First-principles data

compound	space group	system	measured	method	remark	result
HfSeS	P3m1, trigonal	-	-	r²SCAN	-	direction-averaged hole mass m_h (harmonic mean) 0.331 m_0
Ag2Pb	P6/mmm	-	-	PBE+D3(BJ)	doubtful	DOS within ~0.2 eV of E_F 0.331 states/eV per atom; mean Fermi velocity ⟨v_F⟩ 8.799 10⁵ m/s
ordered ZrSi0.5Ge0.5	Pmmm, orthorhombic	-	-	GGA-PBEsol	-	mean atomic volume 18.1 Å3/atom
simple cubic Sb	-	-	volume 31.55 Å³/atom (diffraction)	AM05	-	mean atomic volume 28.7 Å3/atom
BiNbSe4	P-6m2	-	-	PET-MAD-S 1.6 (machine-learned potential)	doubtful: it includes the strain energy of another functional's geometry	heat of formation -0.40 eV per atom
ordered Sc0.5Ga0.5N	R-3m, rhombohedral	-	-	GGA-PBE	without LO-TO splitting	highest optical phonon frequency at Γ 620 1/cm
Pd-Ni compound PdNi	R-3m, rhombohedral	cell parameters taken from CoNi	-	GGA-PBEsol	-	DOS within ~0.2 eV of E_F 1.365 states/eV per atom; mean Fermi velocity ⟨v_F⟩ 3.543 10⁵ m/s; spin polarization near the Fermi level -63.26 %; largest on-site spin moment 0.690 μB
ordered Ta0.5Nb0.5B	Amm2, orthorhombic	+2% uniaxial strain parallel to [100]	-	GGA-PBEsol	-	mean atomic volume 11.3 Å3/atom
ordered AgIn0.5Al0.5Se2	Fmm2, orthorhombic	-	-	GGA-PBEsol	-	density ρ 5.455 g cm⁻³; average distance from each atom to its closest neighbor 2.487 angstrom
tetragonal Ru2Si3	-	(001) in-plane biaxial strain of +0.75%	unstrained Ru2Si3 (tetragonal (high-temperature), P-4c2): band gap 0.44 eV (high-temperature phase, from resistivity, resistivity vs temperature)	HSE06@PBE	-	calculated direct gap E_g,dir 0.742 eV
Pt-Cu-Sn compound PtCu3Sn4	P2/m, monoclinic	(010) in-plane biaxial strain of +1%	-	vdW-DF-cx	-	DOS within ~0.2 eV of E_F 0.368 states/eV per atom
Mn-Fe-Pt-Ni compound MnFePt3Ni3	P-4m2, tetragonal	-	-	r²SCAN	-	mean atomic volume 13.1 Å3/atom
ordered InP0.5Sb0.5	P-4m2, tetragonal	-	-	r2SCAN+rVV10	-	mean atomic volume 29.9 Å3/atom
indium gallium phosphide In2GaP3	Imm2, orthorhombic	-0.75% uniaxial strain parallel to [100]	-	DFT-LDA	-	maximum first-shell P–neighbour separation r_max 2.525 angstrom; mean lateral strain ε_lat 0.196 %
Al3P2As	P3m1, trigonal	-	-	GGA-PBEsol	-	length of lattice vector a 3.917 angstrom; lattice constant c 9.595 angstrom; density ρ 2.836 g cm⁻³; average distance from each atom to its closest neighbor 2.382 angstrom; shortest P–neighbor distance in the first coordination shell 2.369 angstrom; maximum first-shell P–neighbour separation r_max 2.387 angstrom
copper aluminum chromium sulfide CuAlCr4S8	F-43m, cubic	at 8 GPa	-	SCAN	-	magnetic moment 0.86 Bohr magnetons per atom